Calculated properties

At the MACE-MPA-0 (machine-learned potential) level, BaSnCuSe$_{3}$ (P2$_{1}$/m, monoclinic) shows a G$_{Hill}$ of 17.80 GPa, an E$_{VRH}$ of 44.95 GPa, a Poisson's ratio from the Hill-averaged bulk and shear moduli of 0.263, an isotropic aggregate V$_{P}$ of 3.192 km s⁻¹, a polycrystalline transverse sound velocity of 1.810 km s⁻¹ and a Debye temperature Θ$_{D}$ from the average sound velocity of 196.5 K. According to PET-OMat-S (machine-learned potential), CaCo2Si2 (I4/mmm) has a G$_{Hill}$ of 77.17 GPa, an E$_{VRH}$ of 187.6 GPa, a C$_{11}$ of 213.1 GPa, a C$_{12}$ of 71.74 GPa, a C$_{13}$ of 63.33 GPa and a C$_{33}$ of 172.8 GPa. According to PET-OMat-S (machine-learned potential), VWFe4 (F-43m) has a G$_{Hill}$ of 84.69 GPa, an E$_{VRH}$ of 218.5 GPa, a C$_{11}$ of 270.5 GPa, a C$_{12}$ of 124.9 GPa, a C$_{44}$ of 93.70 GPa and a Poisson's ratio from the Hill-averaged bulk and shear moduli of 0.290. At the GFN1-xTB (tight binding) level, InAl4P4As (I-4) shows a G$_{Hill}$ of 31.62 GPa, an E$_{VRH}$ of 82.30 GPa, a C$_{11}$ of 103.9 GPa, a C$_{12}$ of 47.68 GPa, a C$_{13}$ of 54.90 GPa and a C$_{33}$ of 98.39 GPa. At the EAM (force field) level, Ti$_{3}$TaCo$_{4}$Cu$_{4}$ (Pmm2, orthorhombic) shows a G$_{Hill}$ of 44.01 GPa, an E$_{VRH}$ of 119.1 GPa, a Poisson's ratio from the Hill-averaged bulk and shear moduli of 0.353, an isotropic aggregate V$_{P}$ of 4.768 km s⁻¹, a polycrystalline transverse sound velocity of 2.272 km s⁻¹ and a Debye temperature Θ$_{D}$ from the average sound velocity of 321.8 K. According to BEEF-vdW, Rb$_{2}$CuAuC$_{4}$ (P4/mmm, tetragonal) has a G$_{Hill}$ of 14.08 GPa, an E$_{VRH}$ of 36.37 GPa, a C$_{11}$ of 25.18 GPa, a C$_{12}$ of 11.68 GPa and a C$_{13}$ of 0.78 GPa. According to PET-OMat-S (machine-learned potential), BaZnBiSb (I4/mmm) has a G$_{Hill}$ of 20.53 GPa, an E$_{VRH}$ of 51.06 GPa, a C$_{11}$ of 62.08 GPa, a C$_{12}$ of 23.58 GPa, a C$_{13}$ of 21.13 GPa and a C$_{33}$ of 46.53 GPa. At the SevenNet-0 (machine-learned potential) level, Ta$_{4}$Nb$_{5}$ (P-3m1, trigonal) shows a G$_{Hill}$ of 9.16 GPa, an E$_{VRH}$ of 27.04 GPa, a C$_{11}$ of 195.4 GPa, a C$_{12}$ of 174.6 GPa, a C$_{13}$ of 183.6 GPa and a C$_{33}$ of 193.3 GPa. According to PET-OMat-S (machine-learned potential), Rb2CdPbTe4 (P4/nbm) has a G$_{Hill}$ of 6.77 GPa, an E$_{VRH}$ of 17.87 GPa, a highest zone-center phonon frequency of the computed cell of 147.4 cm^-1, a ΔE vs. I-42m order of 4.648 meV atom⁻¹, a Poisson's ratio from the Hill-averaged bulk and shear moduli of 0.320 and an isotropic aggregate V$_{P}$ of 2.197 km s⁻¹. At the PET-OMat-S (machine-learned potential) level, CuAg$_{5}$Sn$_{2}$ (Pm, monoclinic) shows a G$_{Hill}$ of 15.50 GPa, an E$_{VRH}$ of 43.50 GPa, a Poisson's ratio from the Hill-averaged bulk and shear moduli of 0.403, an isotropic aggregate V$_{P}$ of 3.199 km s⁻¹, a polycrystalline transverse sound velocity of 1.288 km s⁻¹ and a Debye temperature Θ$_{D}$ from the average sound velocity of 163.7 K. At the SevenNet-0 (machine-learned potential) level, Hg$_{2}$Cd$_{6}$S$_{7}$Se (P3m1, trigonal) shows a G$_{Hill}$ of 12.51 GPa, an E$_{VRH}$ of 34.57 GPa, a C$_{11}$ of 65.42 GPa, a C$_{12}$ of 42.88 GPa, a C$_{13}$ of 35.37 GPa and a C$_{33}$ of 78.37 GPa. At the Stillinger-Weber (force field) level, Hg$_{4}$Cd$_{2}$SeTe$_{5}$ (Cm, monoclinic) shows a G$_{Hill}$ of 17.03 GPa, an E$_{VRH}$ of 45.25 GPa, a Poisson's ratio from the Hill-averaged bulk and shear moduli of 0.328, an isotropic aggregate V$_{P}$ of 3.007 km s⁻¹, a polycrystalline transverse sound velocity of 1.520 km s⁻¹ and a Debye temperature Θ$_{D}$ from the average sound velocity of 158.6 K. At the PET-OMat-S (machine-learned potential) level, CdTi$_{2}$C (R-3m, rhombohedral) shows a G$_{Hill}$ of 66.85 GPa, an E$_{VRH}$ of 167.6 GPa, a C$_{11}$ of 254.4 GPa, a C$_{12}$ of 66.29 GPa, a C$_{13}$ of 47.58 GPa and a C$_{33}$ of 199.7 GPa. According to PET-OMat-S (machine-learned potential), LiVRuSi (F-43m, cubic) has a G$_{Hill}$ of 89.42 GPa, an E$_{VRH}$ of 228.2 GPa, a C$_{11}$ of 239.8 GPa, a C$_{12}$ of 135.1 GPa, a C$_{44}$ of 128.0 GPa and a Poisson's ratio from the Hill-averaged bulk and shear moduli of 0.276. According to SevenNet-l3i5 (machine-learned potential), IrFeBi$_{2}$O$_{8}$ (Cmmm, orthorhombic) has a G$_{Hill}$ of 51.72 GPa, an E$_{VRH}$ of 137.2 GPa, a Poisson's ratio from the Hill-averaged bulk and shear moduli of 0.326, an isotropic aggregate V$_{P}$ of 4.957 km s⁻¹, a polycrystalline transverse sound velocity of 2.518 km s⁻¹ and a Debye temperature Θ$_{D}$ from the average sound velocity of 353.1 K. According to PET-OMat-S (machine-learned potential), Sr2LuInTe4 (P2/m) has a G$_{Hill}$ of 20.41 GPa, an E$_{VRH}$ of 50.55 GPa, a Poisson's ratio from the Hill-averaged bulk and shear moduli of 0.238, an isotropic aggregate V$_{P}$ of 3.213 km s⁻¹, a polycrystalline transverse sound velocity of 1.884 km s⁻¹ and a Debye temperature Θ$_{D}$ from the average sound velocity of 189.7 K. At the PET-OMat-S (machine-learned potential) level, BaAu$_{4}$Sn (F-43m, cubic) shows a G$_{Hill}$ of 6.02 GPa, an E$_{VRH}$ of 17.60 GPa, a C$_{11}$ of 85.28 GPa, a C$_{12}$ of 74.32 GPa, a C$_{44}$ of 6.40 GPa and a Poisson's ratio from the Hill-averaged bulk and shear moduli of 0.462. At the MACE-MPA-0 (machine-learned potential) level, CuInSiTe$_{4}$ (I-4, tetragonal) shows a G$_{Hill}$ of 14.17 GPa, an E$_{VRH}$ of 36.28 GPa, a C$_{11}$ of 38.39 GPa, a C$_{12}$ of 16.56 GPa, a C$_{13}$ of 24.42 GPa and a C$_{33}$ of 43.82 GPa. At the BEEF-vdW level, CO2 (Cmce) shows a G$_{Hill}$ of 4.09 GPa, an E$_{VRH}$ of 10.75 GPa and a Poisson's ratio from the Hill-averaged bulk and shear moduli of 0.313. Experiment gives CO2 (Pa-3) a Poisson's ratio of 0.26 (80 K). Experiment gives CO2 (solid, Pa-3) a Young's modulus of 13.12 GPa (80 K). At the PET-OMat-S (machine-learned potential) level, TiFe$_{3}$Ga$_{2}$ (P4/mmm, tetragonal) shows a G$_{Hill}$ of 72.75 GPa, an E$_{VRH}$ of 186.0 GPa, a C$_{11}$ of 203.0 GPa, a C$_{12}$ of 98.53 GPa, a C$_{13}$ of 107.7 GPa and a C$_{33}$ of 228.4 GPa. At the SevenNet-l3i5 (machine-learned potential) level, V$_{3}$Mn$_{3}$Sb$_{2}$ (R32, rhombohedral) shows a G$_{Hill}$ of 24.69 GPa, an E$_{VRH}$ of 69.25 GPa, a C$_{11}$ of 159.0 GPa, a C$_{12}$ of 107.3 GPa, a C$_{13}$ of 91.42 GPa and a C$_{33}$ of 167.0 GPa. According to r2SCAN, RbTlP (C2/m, monoclinic) has a G$_{Hill}$ of 17.18 GPa, an E$_{VRH}$ of 42.16 GPa, a Poisson's ratio from the Hill-averaged bulk and shear moduli of 0.227, an isotropic aggregate V$_{P}$ of 2.884 km s⁻¹, a polycrystalline transverse sound velocity of 1.714 km s⁻¹ and a Debye temperature Θ$_{D}$ from the average sound velocity of 181.1 K. According to HSE06, VCu3 (Pm-3m) (remark: doubtful) has a G$_{Hill}$ of 42.65 GPa, an E$_{VRH}$ of 113.5 GPa, a Poisson's ratio from the Hill-averaged bulk and shear moduli of 0.331, an isotropic aggregate V$_{P}$ of 4.729 km s⁻¹, a polycrystalline transverse sound velocity of 2.377 km s⁻¹ and a Debye temperature Θ$_{D}$ from the average sound velocity of 335.1 K. At the SevenNet-0 (machine-learned potential) level, CoRhPtNi (Pmmm) shows a G$_{Hill}$ of 83.71 GPa, an E$_{VRH}$ of 225.2 GPa, a Poisson's ratio from the Hill-averaged bulk and shear moduli of 0.345, an isotropic aggregate V$_{P}$ of 5.171 km s⁻¹, a polycrystalline transverse sound velocity of 2.514 km s⁻¹ and a Debye temperature Θ$_{D}$ from the average sound velocity of 357.4 K.